Ca3Sb2S4Te2 (R-3m), -1.5% biaxial strain in the (0001) plane | r2SCAN+D3(BJ) (remark: without LO-TO splitting) | top zone-centre optical mode 329 cm-1
yttrium nickel zinc silicide (Y2NiZnSi2) (Pmm2, no. 25), at 5 GPa | PBEsol (remark: doubtful: it relaxed to a cell whose proportions differ from the given one's by over 8%) | cell volume per atom 17.2 Å3/atom
Zn5S2SeTe2 (Cm, no. 8), (001) biaxial strain, ε = -2% | SevenNet-0 (machine-learned potential) | lowest zone-centre optic mode frequency (negative when imaginary) 43.77 cm-1
Co4Cs2Se3S (Amm2, no. 38) | GAM (remark: doubtful) | formation energy -0.25 eV per atom
chromium gallium selenide (CrGa2Se4) (P-3m1, no. 164) | rVV10 | cell volume per atom 24.5 Å3/atom
As2SiO5 (Cmc21, no. 36) | r2SCAN | cell volume per atom 14.0 Å3/atom
Ga7P3As3Sb (R3m, no. 160) | HSE06 | calculated smallest direct gap 0.605 eV
B20 AlPt, sheared by +1.5% between the [110] and [001] axes | r2SCAN-L | DOS within ~0.2 eV of E_F 0.220 states/eV per atom | E_strained − E_unstrained 0.780 meV atom⁻¹ | σ_shear 1.117 GPa
GaAg2BSe3S (P1, no. 1) | r2SCAN | cell volume per atom 21.0 Å3/atom
rock-salt ScS (Fm-3m), -2.25% uniaxial strain along [001] | PBEsol | DOS within ~0.2 eV of E_F 0.491 states/eV per atom | Fermi-surface average of v_F 7.643 10⁵ m/s | E_strained − E_unstrained 8.245 meV atom⁻¹ | stress along the uniaxial loading direction (positive for tension) -7.077 GPa
rock-salt strontium oxide (Fm-3m, no. 225) | r2SCAN+D4 (remark: without LO-TO splitting) | top zone-centre optical mode 217 cm-1 [lab value: highest zone-centre phonon 227 cm⁻¹ (infrared dielectric response)]
L12 trinickel aluminide, +2% axial strain in the [001] direction | vdW-DF2 (remark: without LO-TO splitting) | top zone-centre optical mode 285 cm-1
Ga2S2Se (Cc, no. 9), (001) biaxial strain, ε = -3% | rSCAN | cell volume per atom 22.1 Å3/atom
N (P-1) | HSE06+D3 | lowest zone-centre optic mode frequency (negative when imaginary) 57.93 cm-1
Mg2SSe (R-3m, no. 166) | PBEsol on HSE06 bands+SOC | mobility of holes parallel to the basal plane at T = 300 K 49.61 cm²/(V s) | μ_h,c (300 K) 5.997 cm²/(V s) | ⟨μ_h⟩ in the strained plane (300 K) 49.61 cm²/(V s) | p-type carrier mobility at 300 K, perpendicular to the plane of applied strain 5.997 cm²/(V s)
Ga3BN2P2 (P-4m2, no. 115) | r2SCAN | cell volume per atom 13.4 Å3/atom
Lu3Al (Pm-3m), on the lattice of La3Al | WC | DOS within ~0.2 eV of E_F 1.008 states/eV per atom | Fermi-surface average of v_F 3.484 10⁵ m/s
Zr-Ti-Al-In compound ZrTi2AlIn2 (I4/mmm, no. 139) | r2SCAN | formation energy -0.36 eV per atom
cesium strontium cadmium chloride (Cs2SrCdCl6) (Fm-3m, no. 225), (110) biaxial strain, ε = -1.6% | PET-OMAD-S (machine-learned potential) | E_strained − E_unstrained 2.322 meV atom⁻¹ | average in-plane stress (σ_xx + σ_yy)/2 (tensile > 0) -0.755 GPa
Sr2GeAl7 (P-4m2, no. 115) | LDA | cell volume per atom 21.3 Å3/atom
La-Ag-Al compound LaAg2Al2 (I4/mmm, no. 139), in the unit cell of LaAg2Sn2 | PBEsol | ρ × λ parallel to the c axis 11.91 10⁻¹⁶ Ω m²
praseodymium indium selenide (PrInSe2) (Amm2, no. 38) | WC | net magnetization 0.52 μB/atom
lanthanum yttrium selenide (LaY3Se8) (Cm, no. 8) | HSE06 | calculated bandgap energy 2.36 eV
Si7C (Pmm2, no. 25), +1.2% axial strain in the [010] direction | mBEEF | cell volume per atom 17.2 Å3/atom